First-principles data

ordered Hf0.5Ti0.5O2 [Pmn2_1] was studied in GGA-PBEsol, where its first-shell Ti bond distance (max.) equals 1.994 Å.

Within GGA-PBE, Cd5Zn3S7Se [P3m1] is found to have a formation enthalpy of -0.65 eV/atom.

Sn2Mo2SSe7 [P3m1] (+0.8% biaxial strain in the (11-20) plane) was studied in LDA, where its electronic DOS in a window of about ±0.4 eV centered on the Fermi energy equals 0.387 states/eV per atom.

HfZr6TiN8 [P2/m] (-1.5% uniaxial strain along [010]) was studied in r²SCAN, where its lattice parameter along the a axis equals 5.579 Å, its lattice parameter b equals 3.159 Å, its c-axis lattice parameter equals 10.72 Å, its calculated density equals 7.909 g/cm^3, its average nearest-neighbor distance ⟨d_NN⟩ equals 2.247 Å and its d_min(N–first shell) equals 2.200 Å.

Within rev-vdW-DF2, a two-dimensional crystal of Sn2Ge2SeTe3 (-0.8% biaxial strain in its plane) is found to have an average nearest-neighbor distance ⟨d_NN⟩ of 2.793 Å, a separation of the outermost nuclei along the surface normal of 8.911 Å, a d_min(Se–first shell) of 2.735 Å and a first-shell Se bond distance (max.) of 2.889 Å.

SiC [P-6m2] (+2% uniaxial strain along [1-100]) was studied in LDA, where its elastic strain energy equals 7.673 meV/atom and its longitudinal stress in uniaxial tension (+) or compression (−) equals 9.602 GPa.

Mg4Zn3O7 [Imm2] (+2% biaxial strain in the (010) plane) was studied in GGA-PBE, where its mean atomic volume equals 10.1 Å^3/atom.

Within GFN1-xTB (tight binding), ordered In0.5Ga0.5N [R3m] is found to have a mean atomic volume of 14.9 Å^3/atom.

Sr3NbZr2O9 [P4/mmm] was studied in GGA-PBEsol (remark: doubtful), where its electronic DOS in a window of about ±0.4 eV centered on the Fermi energy equals 0.148 states/eV per atom.

Within GGA-PBEsol, CsCl-type TiRu is found to have a mean atomic volume of 14.1 Å^3/atom. Measurements on TiRu (Pm-3m) find a volume of 14.42 Å³/atom (diffraction).

Within GGA-PBE, ordered Sn0.1Si0.9 [I-4] is found to have a lowest Γ-point phonon frequency excluding acoustic modes (imaginary reported as negative) of 122.0 cm^-1, an orientationally averaged electronic relative permittivity ε_r,∞ of 14.06 and a mean long-wavelength refractive index of 3.749.

Within PET-OMat-S (machine-learned potential), Ba2Cu2PSb [P-6m2] (-1% biaxial strain in the (0001) plane) is found to have an elastic strain energy of 1.813 meV/atom and a mean in-plane stress (negative in compression) of -1.089 GPa.

ordered Zn0.5Cd0.5Se [P3m1] (+1.2% biaxial strain in the (0001) plane) was studied in GGA-PBE, where its direction-averaged hole mass m_h (harmonic mean) equals 0.212 m₀, its elastic strain energy equals 1.931 meV/atom and its mean in-plane stress (negative in compression) equals 1.042 GPa.

Within GGA-PBE, LaSc2LuO6 [R32] is found to have a formation enthalpy of -3.48 eV/atom.

ZrTaNbN3 [Imm2] was studied in PET-OMat-S (machine-learned potential) (remark: without LO-TO splitting), where its top zone-centre optical mode equals 560 cm^-1.

Fe2NiNO [I4mm] was studied in GGA-PBE, where its total magnetic moment per atom equals 1.38 μ_B/atom.